Calculated properties

* Mg<sub>2</sub>ScN (No. 166): HISS+SOC calculated band gap 0.00 eV
* NiPtAuZn (No. 123), 2 + 2 superlattice: PET-OMat-S (machine-learned potential) cell volume per atom 14.5 Å^3/atom
* Ni2Zn2Ge (P-3m1): r²SCAN formation enthalpy -0.22 eV per atom
* CrC (P63/mmc): DFT-LDA (remark: doubtful: it includes the strain energy of another functional's geometry) formation enthalpy -0.06 eV per atom
* CsKAu2Cl8 (C2), 1 + 1 superlattice: HSE formation enthalpy -1.00 eV per atom
* Ca2In2S5, sheet, two layers, parallel, S over a deeper S: evGW0@PBEsol calculated minimum direct band gap 2.271 eV
* MgAlGaSe<sub>4</sub> (No. 16), 1 + 1 superlattice: HSE mean nearest-neighbour (NN) distance of gallium for a coordination number of 4 2.433 Å
* rock-salt CdTe (No. 225): r²SCAN cell volume per atom 28.2 Å^3/atom; vs experiment: CdTe (F-43m): volume 34.01 Å³/atom (diffraction)
* Ba2Au3Al4As (P-4m2): r²SCAN density of states within about 0.4 eV of the Fermi energy 0.488 states/eV per atom
* hexagonal Ti<sub>3</sub>Sn: r²SCAN cell volume per atom 17.9 Å^3/atom
* MoWRhCo (No. 47), 1 + 1 superlattice: HSE density of states within about 0.4 eV of the Fermi energy 0.445 states/eV per atom
* B2AsP (P-4m2), 4 + 4 superlattice: HSE ρ<sub>calc</sub> 4.225 g/cc, mean nearest-neighbour distance 2.006 Å, a-axis lattice constant 3.284 Å, c-axis lattice parameter 18.59 Å, mean nearest-neighbour (NN) distance of phosphorus for a coordination number of 4 1.983 Å, mean nearest-neighbour (NN) distance of arsenic for a coordination number of 4 2.040 Å
* CsRb<sub>2</sub>Au<sub>3</sub>As<sub>2</sub> (No. 166): r²SCAN cell volume per atom 31.2 Å^3/atom
* Ir<sub>3</sub>PtNi<sub>2</sub> (No. 156): HSE (remark: doubtful: it includes the strain energy of another functional's geometry) formation enthalpy -0.02 eV per atom
* CaMgSbH (No. 187): GGA-PBEsol orientationally averaged electronic relative permittivity ε<sub>r</sub>,∞ 11.43, static refractive index n(0) averaged over directions 3.381
* Ti<sub>6</sub>TeS (No. 38), 1 + 1 superlattice: HSE calculated band gap 0.00 eV